Crystal & Space group & System & Method & Remark & Result & measured \\
\hline
RuCoBa$_{3}$O$_{6}$ & C2/c, no. 15 & - & PBE+U & - & cell length a 9.402 angstrom; b lattice parameter 10.17 angstrom; lattice constant c 7.269 angstrom; β angle of the conventional unit cell 93.40 ° & - \\
ordered In$_{0.5}$Ga$_{0.5}$S & - & 2D sheet, +1.5% in-plane uniaxial strain perpendicular to the shortest lattice vector & PBE+D3(BJ) & doubtful & E$_{vac}$ − E$_{VBM}$ 6.15 eV & - \\
orthorhombic Ti$_{2}$La$_{2}$O$_{7}$ & Cmc2$_{1}$, no. 36 & under uniaxial strain of -1.2% in the [010] direction & PBEsol & - & theoretical E$_{g}$ (direct) 2.922 eV & unstrained Ti2La2O7 (monoclinic perovskite, P21): band gap = 3.8 eV \\
ZnFeO2 & P4/mmm & - & LDA & - & net magnetization 1.01 μB per atom & - \\
beta-Ge$_{3}$N$_{4}$ & P6$_{3}$/m, no. 176 & - & PBE & - & effective mass of electrons 0.23 m₀ & - \\
MnBr$_{2}$ & C2/m, no. 12 & +4.5% shear deformation between [010] and [001] & PBE & - & largest local magnetic moment (spin contribution) 4.287 Bohr magnetons & unstrained MnBr2 (CdI2 type, P-3m1): ordered moment = 5 μB (for Mn) \\
ordered Pt$_{2}$Ge$_{1.5}$Si$_{1.5}$ & P$\bar{6}$m2, no. 187 & - & LDA & - & theoretical band gap 0.00 eV & - \\
PbAlPt & Imma, no. 74 & - & PET-OMAD-S (machine-learned potential) & - & V/N 19.2 Å3/atom & - \\
rhombohedral RbLaS2 & #166 & -1.6% uniaxial strain along [0001] & PBEsol & - & V/N 29.5 Å3/atom & unstrained RbLaS2 (R-3m): volume = 30.54 Å³/atom (293 K, diffraction) \\
SmSI-type HfNCl & - & - & r²SCANh & - & theoretical band gap 3.18 eV & band gap = 3.5 eV (β, indirect, approximate) \\
ZrSn$_{2}$S$_{6}$ & P$\bar{3}$m1, no. 164 & - & LDA & - & effective mass of electrons 0.59 m₀ & - \\
double perovskite ReSr$_{2}$LiO$_{6}$ & Fm$\bar{3}$m, no. 225 & under uniaxial strain of +3% in the [111] direction & PET-MAD-S 1.6 (machine-learned potential) & - & V/N 12.3 Å3/atom & - \\